Ti$_{3}$SrBa$_{2}$O$_{9}$ (space group Pmm2, orthorhombic) by rigid-ion Morse (force field) (remark: doubtful) → incompressibility 164 GPa
LiAuS (space group Fddd), +2% biaxial strain in the (100) plane by LDA → V/N 17.8 Å^3/atom; vs observed: unstrained LiAuS (Fddd): volume 18.69 Å³/atom (153 K, diffraction)
MoTaSe$_{2}$Te$_{2}$ (space group P-6m2, hexagonal), +3.6% biaxial strain in (0001), no Poisson relaxation by rev-vdW-DF2 → mean nearest-neighbour (NN) spacing 2.703 Å, d$_{min}$(Ta–first shell) 2.793 Å, distance from Ta to its farthest first-shell neighbor 2.793 Å
Li$_{3}$PS$_{4}$ (space group I-42m, tetragonal), uniaxially strained by +2% along [110] by RPBE+D3 → V/N 19.2 Å^3/atom
Hf$_{5}$S$_{6}$Se$_{4}$ (space group P3m1, trigonal), -1% equibiaxial strain in (0001) by SevenNet-0+D3(BJ) (machine-learned potential) → V/N 22.0 Å^3/atom
CuAl2-type FeZr$_{2}$, +2.25% [001]/[110] shear strain by r2SCAN → calculated E$_{gap}$ 0.00 eV; vs observed: unstrained FeZr2 (I4/mcm): band gap 0 eV (a metal, no gap)
GeSi$_{3}$ (space group R3m, rhombohedral), +3% biaxial strain in (0001), no Poisson relaxation by HSE06 → calculated direct band gap 1.118 eV
In$_{4}$SbP$_{3}$ (space group P-43m, cubic), +4.5% biaxial strain in (001), no Poisson relaxation by PBEsol → calculated E$_{gap}$ 0.00 eV
VNbO4 (space group P21) by PBEsol+U → CBM effective mass 2.15 m_0
Rb$_{2}$Te (space group P6$_{3}$/mmc, hexagonal) by revPBE+D3(BJ) → calculated E$_{gap}$ 1.66 eV; vs observed: Rb2Te (phase not stated): band gap 3.3 eV
Co$_{3}$K$_{4}$O$_{5}$ (space group P-1, triclinic) by PBE+U → unit cell dimension a 6.108 Å, length of lattice vector b 8.603 Å, lattice constant c 9.023 Å
Cs$_{2}$HBr (space group P4/mmm, tetragonal) by PBE → calculated E$_{gap}$ 2.87 eV
TiZrSrBaO$_{6}$ (space group Pmm2, orthorhombic), +3% equibiaxial strain in (001) by r2SCAN (remark: doubtful) → harmonic average of the effective mass of holes over crystal directions 1.570 m_0
NbBi$_{2}$LiO$_{6}$ (space group Pm, monoclinic), +3% biaxial strain in (010), no Poisson relaxation by PBEsol (remark: doubtful) → harmonic average of the effective mass of holes over crystal directions 2.917 m_0
Mn$_{2}$SSe (space group P4mm, tetragonal) by PBE+D3(BJ) → density of states N(E) averaged over approximately E$_{F}$ ± 0.2 eV 0.547 states/eV per atom, Fermi velocity averaged over the Fermi surface 2.823 10⁵ m/s, spin polarisation in the vicinity of the Fermi level 4.25 %, largest local spin magnetic moment μ$_{spin}$ 1.457 Bohr magnetons
AlGaBN$_{3}$ (space group P3m1, trigonal), at 4.5 gigapascals by GLLB-SC → harmonic average of the effective mass of holes over crystal directions 0.793 m_0
TiAs (space group Fm-3m), -4.5% biaxial strain in the (001) plane, other dimensions held by PET-OMat-S (machine-learned potential) → elastic strain energy 78.55 meV/atom, average of the two in-plane principal stresses (tension taken as positive) -18.07 GPa
TaGeSi (space group Fdd2, orthorhombic), uniaxially strained by +1.5% along [100] by PET-OMat-S (machine-learned potential) → elastic strain energy 2.396 meV/atom, uniaxial stress (tension positive) 3.253 GPa
Al$_{5}$Co$_{4}$Au (space group Cm, monoclinic) by PET-OMat-S (machine-learned potential) → V/N 13.7 Å^3/atom
AsNbO$_{4}$ (space group Cmmm, orthorhombic) by r2SCAN → enthalpy of formation -1.95 eV atom⁻¹
Co$_{5}$CuTe$_{8}$ (space group F-43m, cubic) by PBEsol → crystallographic density D$_{x}$ 8.007 g cm⁻³, mean nearest-neighbour (NN) spacing 2.457 Å, unit cell dimension a 10.46 Å, ⟨d$_{NN}$⟩ (Te site, 4-fold coordination) 2.498 Å
In2GaP3 (space group Cm) by LDA → CBM effective mass 0.07 m_0
NbTi$_{2}$N$_{3}$ (space group P-3m1, trigonal) by LDA → density of states N(E) averaged over approximately E$_{F}$ ± 0.2 eV 0.472 states/eV per atom
AlV$_{2}$O$_{4}$ (space group I4$_{1}$/amd, tetragonal) by PBE → magnetic moment per atom 0.00 Bohr magnetons per atom